DFT results

| Crystal | Space group | System | Theory | Remark | Average volume per atom [Å3/atom] | experiment |
|---|---|---|---|---|---|---|
| Os2As2TeSe | P-1, triclinic | - | HSE06 | - | 18.7 | - |
| Cd3Zn5Te8 | R3m, rhombohedral | 4.5 GPa | PET-OMAD-S+D3(BJ) (machine-learned potential) | - | 27.0 | - |
| MgNi2Ga | Fm-3m | - | PBEsol | - | 12.5 | - |
| CdSc2SnO6 | R3 | +0.5% uniaxial strain along [0001] | PBEsol | - | 12.3 | - |
| BaSnSb2O8 | C2/m, monoclinic | - | MACE-MPA-0 (machine-learned potential) | - | 17.5 | - |
| YHfSb | P4/nmm, tetragonal | - | PBEsol | - | 24.2 | - |
| ZnLuAlSe4 | I-4, tetragonal | 2 GPa | PBEsol | - | 22.3 | - |
| Ca2Cu3AlGe4 | P-4m2, tetragonal | - | PBEsol | - | 17.5 | - |
| NiAs-type aluminum phosphide | - | - | GFN1-xTB (tight binding) | - | 17.5 | - |
| VCu8 | I4/mmm, tetragonal | uniaxial strain ε = +4.5% along [001] | PBEsol | not the ground state | 11.8 | - |
| Al8Pb | I4/mmm, tetragonal | - | HSE06 | - | 18.3 | - |
| Ir2Co8CuNi | C2, monoclinic | - | PET-OMat-S (machine-learned potential) | - | 11.7 | - |
| Nb2Ga | I4/mmm, tetragonal | - | r2SCAN | - | 17.1 | - |
| Rh3Cd2In | P4/mmm | - | SevenNet-0 (machine-learned potential) | - | 16.9 | - |
| V4Co5P5 | I-4, tetragonal | - | PET-OMat-S (machine-learned potential) | - | 13.3 | - |
| Hg3MgS4 | Amm2, orthorhombic | - | SOGGA11 | - | 27.5 | - |
| Na2ScInCl6 | R3, rhombohedral | 38% unlike-species pairs, R3 ordering | SevenNet-0 (machine-learned potential) | - | 28.1 | - |
| WAlO4 | Immm | - | r2SCAN | - | 10.2 | WAlO4 (C2/m): volume = 9.78 Å³/atom (diffraction) |
| V2SnO6 | C2/c, monoclinic | - | r2SCAN | - | 11.3 | - |
| Sn3Si4Ge7 | R3m, rhombohedral | 29% unlike-species pairs, R3m ordering | PBEsol | - | 24.2 | - |
| Y2Zr2O7 | C2/m | - | MACE-MPA-0 (machine-learned potential) | - | 16.9 | - |
| 3R-silver aluminate | - | - | LDA | - | 10.7 | AgAlO2 (P63/mmc): volume = 11.09 Å³/atom (diffraction) |
| Mo3TiSe4Te4 | Pm, monoclinic | - | r²SCAN+rVV10 | - | 23.8 | - |
| Sr2Pt3LiSb4 | P-4m2, tetragonal | - | PBEsol | - | 23.1 | - |